DFT results

formula & space group & system & theory & remark & result & lab value \\
\hline
NbZrBa$_{2}$O$_{6}$ & P4/mmm, #123 & 1/1 superlattice & r2SCAN meta-GGA & - & electronic DOS in a window of about ±0.4 eV centered on the Fermi energy 0.246 states/eV per atom & - \\
NiPdGe & P4/nmm, #129 & - & PET-OMat-S (machine-learned potential) & - & ΔE$_{f}$ -0.5 eV atom⁻¹ & - \\
Pb$_{3}$Sn$_{3}$Se$_{2}$Te$_{4}$ & Pm, #6 & - & r2SCAN meta-GGA & doubtful: the gap is so narrow that the bands may be inverted & directionally averaged hole effective mass (harmonic mean) 0.088 m_0 & - \\
Sc4Co3Ga & P4/mmm & - & r2SCAN meta-GGA & - & electronic DOS in a window of about ±0.4 eV centered on the Fermi energy 0.395 states/eV per atom; DOS spin polarization near E$_{F}$ 16.26 %; maximum atom-resolved spin moment 1.185 Bohr magnetons & - \\
CsCl-type AlPt & - & - & LDA+SOC & - & electronic DOS in a window of about ±0.4 eV centered on the Fermi energy 0.349 states/eV per atom & - \\
CuPdTi$_{4}$ & Cmmm, #65 & - & r2SCAN meta-GGA & - & electronic DOS in a window of about ±0.4 eV centered on the Fermi energy 0.668 states/eV per atom & - \\
CoTa$_{2}$ & I4/mcm, #140 & - & r2SCAN meta-GGA & - & mass density 15.20 g/cm³; average nearest-neighbour interatomic distance 2.560 angstrom; a 6.085 angstrom; unit-cell parameter c 4.967 angstrom; average bond length from Co to its 10 closest atoms 2.575 angstrom & a = 6.116, c = 4.969 Å (diffraction) \\
WCrZn$_{2}$N$_{4}$ & P3m1, #156 & 1/1 superlattice & PET-OMat-S (machine-learned potential) & - & Θ$_{D}$ (elastic) 532.2 K & - \\
SnTi$_{3}$ & Pm$\bar{3}$n, #223 & - & rMS-RPBEl & - & electronic DOS in a window of about ±0.4 eV centered on the Fermi energy 1.461 states/eV per atom & - \\
In$_{2}$SeS & P4/nmm, #129 & 2/2 superlattice & SG4 & - & calculated E$_{g}$ 0.0 eV & - \\
RuV$_{5}$ & Cmmm, #65 & - & PET-MAD-S 1.6 (machine-learned potential) & - & volume per atom 13 Å³ per atom & - \\
In$_{2}$Cd$_{2}$AuRh & P4/mmm, #123 & 4/4 superlattice & r2SCAN meta-GGA & - & ΔE$_{f}$ -0.2 eV atom⁻¹ & - \\
Cu$_{2}$NbTi$_{3}$ & P4/mmm, #123 & - & DFT (PBEsol) & - & mass density 6.750 g/cm³; average nearest-neighbour interatomic distance 2.673 angstrom; a 3.167 angstrom; unit-cell parameter c 8.918 angstrom; average bond length from Nb to its 14 closest atoms 2.902 angstrom & - \\
GeS$_{2}$ & P4$_{2}$/nmc, #137 & - & r2SCAN+D3(BJ) & - & a 3.472 angstrom; unit-cell parameter c 11.00 angstrom; mass density 3.424 g/cm³; average nearest-neighbour interatomic distance 2.233 angstrom; average bond length from S to its 2 closest atoms 2.233 angstrom & a = 3.469, c = 10.975 Å (powder, Rietveld refinement); GeS2 (phase not stated): density 3.01 g/cm³ \\
L12 Pt$_{3}$Cr & Pm$\bar{3}$m, #221 & - & WC & doubtful: it includes the strain energy of another functional's geometry & ΔE$_{f}$ -0.3 eV atom⁻¹ & - \\
Al$_{3}$CuNiCo & Pmma, #51 & 2/2 superlattice & DFT (PBEsol) & - & net magnetization 0.0 μB per atom & - \\